Calculated properties

When a Co substitutional on B in SrB2PtO6 (space group R-3) (1 in 8) is calculated with TASK, the net spin moment of the cell is 3.998 μB and the largest spin moment on one atom is 2.985 μB.
We ran AM05 on a N substitutional on C in V3SiC (space group Cmcm) (1 in 6) (remark: doubtful: it includes the strain energy of another functional's geometry) and found that its substitution energy is -1.69 eV.
We ran PBEsol on WLi3O3F3 (space group R3) and found that its elastic constant C44 is 28.22 GPa, its highest zone-centre vibration of the computed cell is 932.3 cm⁻¹, its Poisson's ratio (Hill average) is 0.270, its longitudinal speed of sound in a polycrystal is 4.727 km/s, its transverse speed of sound in a polycrystal is 2.654 km/s and its elastic Debye temperature is 404.3 K.
When an isolated sheet of Mn2CoO6 (manganese cobalt oxide) (space group C2/m) (2 layers) is calculated with HSEsol (remark: not the ground state), the net moment is 0.78 μB per atom.
We ran MS-PBEl on a neutral Pd vacancy (site 1 of 4) in Mg2TaPd9 intermetallic (space group P4/mmm) (24-atom cell, from the pure elements) (remark: doubtful: it includes the strain energy of another functional's geometry) and found that its defect formation energy is 2.12 eV.
We ran rev-vdW-DF2 on the (0001) face of La2Pd6P (lanthanum palladium phosphide) (space group R-3m) (11.3 Å film) (remark: doubtful: it includes the strain energy of another functional's geometry) and found that its surface energy is 1.17 J/m².
We ran PBEsol on a neutral Ce antisite on the Fe site in CeFeSi (cerium iron silicide) (space group P4/nmm) (24-atom cell) (remark: doubtful: the cells may be in different spin or electronic states, so their differences needn't come from the stated change) and found that its net spin moment of the cell is 0.004 μB and its largest spin moment on one atom is 0.001 μB.
We ran LDA on a neutral Al antisite on the Y site in Y2NiAl8 intermetallic (space group P4/mmm) (33-atom cell) and found that its density of states within about 0.4 eV of the Fermi level is 0.348 states/eV per atom.
When an Au substitutional on Zn (site 3 of 5) in Ba2AgZn7 intermetallic (space group P-4m2) (1 in 28) is calculated with vdW-DF2 (remark: doubtful: it includes the strain energy of another functional's geometry), the substitution energy is -0.74 eV.
We ran LDA on Mn5Ge3 (manganese germanide) (space group Im-3m) (remark: doubtful: it includes the strain energy of another functional's geometry) and found that its energy of formation is 0.00 eV per atom.
We ran r²SCAN on Y3TiGa12 intermetallic (space group P4/mmm) and found that its lattice constant a is 4.179 Å and its lattice constant c is 16.70 Å.
When a Ca substitutional on Rb in CsRb2MgBr5 (cesium rubidium magnesium bromide) (space group Immm) (1 in 8) is calculated with r²SCAN, the theoretical widest gap near the Fermi level is 4.115 eV and the theoretical gap between filled and empty levels is 0.000 eV.
We ran HSEsol on an isolated sheet of InSeF (space group C2/m) (2 layers) and found that its theoretical band gap is 2.49 eV.
When a (110)-cut slab of K2Li2SnTe4 (potassium lithium tin telluride) (about 9 Å thick (on the ordered crystal's own axes), with S for the outermost Te) is calculated with HSE06, the ionization potential is 5.91 eV.
When a neutral Ti vacancy (next to 6 Au, 6 Ti and 2 Zr) in ordered Zr0.25Ti0.75Au (space group P4mm) (32-atom cell) is calculated with r²SCAN, the mean outward shift of the defect site's first shell of neighbours is -0.051 Å and the largest shift of a host atom is 0.315 Å.
When a Ga substitutional on Pt in PdPtSn intermetallic (space group P-62m) (1 in 9) is calculated with HSE06, the density of states within about 0.4 eV of the Fermi level is 0.203 states/eV per atom.
We ran PBEsol on the (110) surface of ReGaSi (space group P4/nmm) (11.2 Å film) and found that its surface energy is 2.23 J/m².
We ran HSE06 on a Pb substitutional on Al in Rh3Ga2Al2 intermetallic (space group R-3m) (1 in 8) and found that its density of states within about 0.4 eV of the Fermi level is 0.333 states/eV per atom.
When the Ba2N2F(010) surface (space group C2/c) (6.2 Å film) is calculated with BLYP, the density of states within about 0.2 eV of the Fermi level is 0.501 states/eV per atom.
We ran r2SCAN+D4 on a neutral H vacancy in gunningite (H2ZnSO5) (36-atom cell) and found that its net spin moment of the cell is 1 μB and its largest spin moment on one atom is 0.376 μB.
When LaYO2Te (space group I4mm) is calculated with PBEsol, the mean electron mass is 5.10 electron masses.
When the (11-20) surface of Nb4B2SnS (space group P-6m2) (4.9 Å film) is calculated with r2SCAN+SOC (remark: doubtful: it includes the strain energy of another functional's geometry), the surface energy is 2.43 J/m².
We ran rVV10 on an isolated sheet of NbNiTe5 (niobium nickel telluride) (space group Cmcm) (1 layer) and found that its cleavage energy is 0.46 J/m².
We ran HSE06 on a neutral O vacancy (site 2 of 2) in La2NiGaO6 (lanthanum nickel gallium oxide) (space group C2/m) (40-atom cell) and found that its theoretical widest gap near the Fermi level is 1.271 eV, its theoretical gap between filled and empty levels is 1.271 eV and its largest spin moment on one atom is 1.687 μB.
When La8Au6LiCu intermetallic (space group Fmm2) is calculated with PET-OMat-S (machine-learned potential), the highest zone-centre vibration of the computed cell is 346.7 cm⁻¹ and the energy of mixing from La4Au3Cu and La4Au3Li in the Pmm2 structure is -0.922 meV/atom.
We ran PBEsol on C substituting for N (site 7 of 8) in InGaAl2N4 (space group P3m1) (1 in 24) (remark: doubtful: the moment doesn't fit the electron count, so bands are partly filled on this k-mesh) and found that its net spin moment of the cell is 0.750 μB and its largest spin moment on one atom is 0.260 μB.
We ran LDA on a Te substitutional on Sb (site 1 of 3) in ordered InP0.625Sb0.375 (space group Pm) (1 in 6) (remark: doubtful: it includes the strain energy of another functional's geometry) and found that its substitution energy is -0.11 eV.
We ran HSE06 on a neutral Sb vacancy (site 2 of 2) in Al6PAs3Sb2 (space group Pm) (24-atom cell, from the pure elements) (remark: doubtful: it includes the strain energy of another functional's geometry) and found that its defect formation energy is 3.64 eV.
When Y2FeAl4Ga2 intermetallic (space group I4/mmm) is calculated with WC, the theoretical band gap is 0.00 eV.
When a neutral C vacancy (next to 1 Hf and 5 Ta) in HfTa3C4 (hafnium tantalum carbide) (space group I4/mmm) (32-atom cell, from the pure elements) is calculated with PBEsol, the defect formation energy is 0.88 eV.
We ran r²SCAN on the Al2Si2O7(010) surface (space group C2/m) (12.2 Å film) and found that its ionization potential is 7.70 eV.
When a C substitutional on Ge in alpha-GeTe (1 in 27) is calculated with r2SCANh, the theoretical widest gap near the Fermi level is 0.761 eV and the theoretical gap between filled and empty levels is 0.761 eV. Experiment gives undoped GeTe (distorted rock salt, R3m) a band gap of 0.6 eV.